Task: estimate the SevenNet-l3i5 (machine-learned potential) result for Ta4AlTe8 (F-43m).
Answer: bulk modulus 59 GPa

Q: What does MACE-MPA-0+D3(BJ) (machine-learned potential) give for YPaO4 (I41/amd) (+4.5% biaxial strain in the (001) plane, other dimensions held)?
A: The energy relative to the unstrained cell is 73.05 meV/atom and the mean in-plane stress, positive in tension is 18.44 GPa.

Task: estimate the PBE result for Sr2TiMoO6 (I4/m) ([100] axis strained uniaxially by -1.5%).
Answer: density of states within about 0.2 eV of the Fermi level 0.337 states/eV per atom, spin polarisation near the Fermi level 9.82 %, energy relative to the unstrained cell 2.107 meV/atom and uniaxial stress, positive in tension -3.378 GPa

Q: What does MACE-MPA-0 (machine-learned potential) give for CoPd3Ge2Si2 (Pm)?
A: The bulk modulus is 138 GPa.

Q: What does PBE give for rhombohedral KNbO3 (R3m)?
A: The volume is 13.5 Å³/atom.
Experimentally, KNbO3 (P4mm) has a volume of 12.98 Å³/atom (diffraction).

Q: What does PET-OMat-S (machine-learned potential) give for Ti3TaSi3Ge (Pm)?
A: The lowest optical phonon at the zone centre (negative if imaginary) is 121.0 cm⁻¹.

Q: What does PBE give for WMnO4 (Cmmm)?
A: The energy of formation is -1.96 eV/atom.
Measurements on WMnO4 (P2/c) find a formation enthalpy of -315.52 kcal/mol, or -2.2804 eV/atom (298 K, derived using literature thermochemical data, hydrogen reduction equilibrium).

Task: estimate the PBE+D3(BJ) result for CdP2 (Pa-3).
Answer: calculated band gap 0.00 eV
In experiments on CdP2 (P43212), the band gap is 2.02 eV (single crystal, 293 K).

Q: What does PBE give for LiTaO3 (Cmcm) (biaxially strained by -3% in the (100) plane)?
A: The calculated smallest direct gap is 3.892 eV.
As measured, unstrained LiTaO3 (R3c) has a smallest direct gap of 4.9 eV (298 K).

Q: What does PBE give for tetragonal BaTiO3 (P4mm) (+1% uniaxial strain along [001])?
A: The volume is 13.4 Å³/atom.
As measured, unstrained BaTiO3 (P4mm) has a volume of 12.85 Å³/atom (diffraction).

Q: What does GLLB-SC give for SrGeCl4 (P4/nmm)?
A: The mean electron mass is 0.60 m_e.

Q: What does PET-OMAD-S (machine-learned potential) give for NaCdSb (P4/nmm)?
A: The energy of formation is -0.31 eV/atom.

Q: What does PBEsol give for ScLuF6 (P2/m)?
A: The bulk modulus is 99 GPa.

Q: What does LDA (VWN) give for MnPtAgPb (F-43m)?
A: The density of states within about 0.4 eV of the Fermi level is 0.445 states/eV per atom, the spin polarisation near the Fermi level is -17.87 % and the largest spin moment on one atom is 3.887 μB.

Task: estimate the PBEsol result for cubic perovskite CsPbBr3.
Answer: energy of formation -1.41 eV/atom

Task: estimate the HSE06 result for wurtzite InAs (P63mc).
Answer: calculated band gap 0.23 eV
Experiment gives InAs (wurtzite, P63mc) a band gap of 0.44 eV (nanostructure, 300 K, polarized photocurrent spectroscopy).

Q: What does PBEsol give for Zn3TlPAs2 (P-6m2) (biaxially strained by +1% in the (0001) plane) (remark: doubtful)?
A: The mean in-plane stress, positive in tension is 0.884 GPa.

Task: estimate the rev-vdW-DF2 result for WTaSe2Te2 (P-6m2) ([1-100] axis strained uniaxially by +1.6%).
Answer: density of states within about 0.2 eV of the Fermi level 0.549 states/eV per atom, energy relative to the unstrained cell 2.299 meV/atom and uniaxial stress, positive in tension 2.070 GPa

Task: estimate the PBE0@PBE result for WMoTe4 (P-6m2) ([1-100] axis strained uniaxially by -1.6%).
Answer: calculated smallest direct gap 2.065 eV

Task: estimate the LDA result for ZrTe (P-6m2) (remark: doubtful).
Answer: density of states within about 0.2 eV of the Fermi level 0.143 states/eV per atom

Task: estimate the MACE-MPA-0 (machine-learned potential) result for CdZnS2 (P-6m2).
Answer: energy of formation -0.54 eV/atom

Task: estimate the PBEsol result for Mg2CdZnO4 (Pm) (biaxially strained by -0.8% in the (001) plane).
Answer: calculated smallest direct gap 1.164 eV

Q: What does MACE-MPA-0 (machine-learned potential) give for MoAg (Cmmm) (remark: without LO-TO splitting)?
A: The top optical phonon is 173 cm-1.

Task: estimate the LDA result for ZnTiTeO6 (Cm).
Answer: volume 11.4 Å³/atom

Q: What does PBEsol give for MgCd3Zn4O8 (Pm) ([001] axis strained uniaxially by +2.25%)?
A: The energy relative to the unstrained cell is 2.447 meV/atom and the uniaxial stress, positive in tension is 2.792 GPa.

Task: estimate the r2SCAN+rVV10 result for Ba3Ti2SnO9 (Amm2).
Answer: calculated smallest direct gap 2.820 eV

Task: estimate the SevenNet-l3i5 (machine-learned potential) result for Mg6TeSO12 (R-3).
Answer: volume 10.7 Å³/atom

Task: estimate the PET-MAD-S 1.6 (machine-learned potential) result for AuAlTe2 (R-3m).
Answer: volume 24.4 Å³/atom

Q: What does LDA give for Co2B (I4/mcm) (biaxially strained by +3% in the (001) plane)?
A: The density of states within about 0.2 eV of the Fermi level is 1.340 states/eV per atom, the spin polarisation near the Fermi level is -51.99 % and the largest spin moment on one atom is 0.910 μB.
Experimentally, unstrained Co2B (I4/mcm) has an ordered moment of 0.81 μB (single crystal, for Co, magnetometry).

Task: estimate the WC result for La2Pd3IrGe4 (P4mm).
Answer: density of states within about 0.2 eV of the Fermi level 0.595 states/eV per atom

Q: What does PBE give for Fe2Ni (Fd-3m)?
A: The density is 8.053 g/cm³, the mean distance to the nearest neighbour is 2.449 Å, the lattice constant a is 6.550 Å and the shortest distance from Ni to another atom is 2.716 Å.

Q: What does PBEsol give for Sc2GaN3 (Immm) ([100] axis strained uniaxially by +3.6%) (remark: without LO-TO splitting)?
A: The top optical phonon is 559 cm-1.